Calculated properties

According to r²SCAN+rVV10, Cl4Cu3 (I-42m) has a cell volume per atom of 20.3 Å^3/atom.
At the HSEsol level, BiCuTeBr2 (Pnma) shows a cell volume per atom of 27.2 Å^3/atom.
According to r²SCAN+rVV10, Br9Mo2Rb3 (R3m) has a cell volume per atom of 30.9 Å^3/atom. Measurements on Br9Mo2Rb3 (P63/mmc) find a volume of 31.38 Å³/atom (diffraction).
According to r2SCAN, TlCrO2 (R-3m) has a cell volume per atom of 13.2 Å^3/atom.
According to r²SCAN+U, MnNi2O6Te (R3) has a cell volume per atom of 10.8 Å^3/atom.
According to HSE06, PbThCl3F3 (P-6) has a cell volume per atom of 21.6 Å^3/atom.
According to r2SCAN, AgAt2Fr (P4/nmm) has a cell volume per atom of 47.5 Å^3/atom.
According to r²SCAN+rVV10, ClI5PtTl2 (P21) has a cell volume per atom of 34.2 Å^3/atom.